Simulation summary

Co2GeSi [No. 4] was studied in MACE-MPA-0 (machine-learned potential), where its mean atomic volume equals 11.5 Å^3/atom.

VHfTaSe6 [P3m1] was studied in PBE+D3(BJ), where its density of states within about 0.2 eV of the Fermi energy equals 0.455 states/eV per atom, its spin polarization around the Fermi energy equals 33.99 % and its maximum local spin moment equals 1.169 μ_B.

InAlSb2 [P-4m2] (+0.8% uniaxial strain along [001]) was studied in PET-MAD-S 1.6+D3(BJ) (machine-learned potential) (remark: without LO-TO splitting), where its maximum zone-center phonon frequency (no LO-TO splitting) equals 313 1/cm.

Within PET-OMat-S (machine-learned potential), NiO [No. 166] is found to have a mean atomic volume of 9.4 Å^3/atom. As measured, NiO (Fm-3m) has a volume of 9.11 Å³/atom (diffraction).